{"formula": "Br3 Ti1", "case": "ultrathin sheet, uniaxial strain εxx = +0.75%, x ∥ shortest lattice vector", "xc": "DFT-r2SCAN", "largest local spin magnetic moment μ_spin [μB]": 0.872}
{"formula": "Pb2NiWO6", "sg": "Fm-3m", "xc": "DFT-r2SCAN", "CBM effective mass [m0]": 2.19}
{"formula": "Al1 Mg1 Y1", "sg": "P-62m", "xc": "DFT-PBE", "density of electronic states g(E) within roughly 0.2 eV on either side of the Fermi level [states/eV per atom]": 0.556}
{"formula": "InGa2B3N6", "sg": "P3m1", "case": "at 1.5 GPa", "xc": "DFT-PBE", "unit cell dimension a [angstrom]": 2.949, "c-axis length [angstrom]": 14.87, "mass per unit volume [g cm⁻³]": 5.497, "mean nearest-neighbor separation [angstrom]": 1.689, "minimum first-shell distance around In [angstrom]": 2.043, "maximum first-shell In–neighbour separation r_max [angstrom]": 2.113}
{"formula": "TiRuTe", "sg": "F-43m", "case": "on the lattice of TiFeTe", "xc": "DFT-r2SCAN", "CBM effective mass [m0]": 0.56}
{"formula": "C2 V1 W1", "sg": "Pmm2", "xc": "WC", "density of electronic states g(E) within roughly 0.2 eV on either side of the Fermi level [states/eV per atom]": 0.752, "average electron speed at the Fermi level [10⁵ m/s]": 2.949}
{"formula": "C1 N2 Nb2 Ta1", "sg": "Cm", "xc": "SevenNet-l3i5 (machine-learned potential)", "bulk modulus [GPa]": 294}
{"formula": "I1 Tl1", "case": "ultrathin sheet, biaxial in-plane strain ε = +4.5%", "xc": "DFT-r2SCAN", "mean nearest-neighbor separation [angstrom]": 3.239, "thickness between the outermost atoms [angstrom]": 3.324, "minimum first-shell distance around Tl [angstrom]": 3.239, "maximum first-shell Tl–neighbour separation r_max [angstrom]": 3.668}
{"formula": "InGaS3", "sg": "R-3", "case": "-1.5% uniaxial strain along [0001]", "xc": "HSE06@PBE", "calculated Eg [eV]": 1.14, "experimental value": "unstrained InGaS3 (P61): band gap = 2.73 eV (imaging spectroscopic ellipsometry)"}
{"formula": "Co1 Ge2 O6 Te1", "sg": "Fm-3m", "xc": "revTPSS", "magnetic moment per atom [Bohr magnetons per atom]": 0.30}
{"formula": "Al2 Hf1 O6 Sr1", "sg": "R32", "case": "under 12 GPa", "xc": "DFT-PBEsol", "calculated Eg [eV]": 4.01}
{"formula": "Co2 Ni9 Pt1", "sg": "P4/mmm", "xc": "WC", "magnetic moment per atom [Bohr magnetons per atom]": 0.77}
{"formula": "Nb4 Si5 V2", "sg": "Ibam", "xc": "DFT-PBE", "volume [Å^3/atom]": 14.8}
{"formula": "Co", "sg": "Fm-3m", "case": "spins alternating (111) planes", "xc": "DFT-PBEsol", "mass per unit volume [g cm⁻³]": 9.925, "mean nearest-neighbor separation [angstrom]": 2.407, "experimental value": "Co (fcc, Fm-3m): density = 8.8 g/cm³ (298 K)"}
{"formula": "O6 Sn2 Ti1 Zr1", "sg": "Pmm2", "case": "uniaxial [010] strain of +3%, laterally clamped", "xc": "DFT-r2SCAN", "calculated lowest direct band-gap energy E_dir [eV]": 1.875}
{"formula": "B2 In1 N3", "sg": "Cmc2_1", "case": "+1.5% biaxial strain parallel to (100)", "xc": "PET-OMAD-S (machine-learned potential)", "volume [Å^3/atom]": 8.5}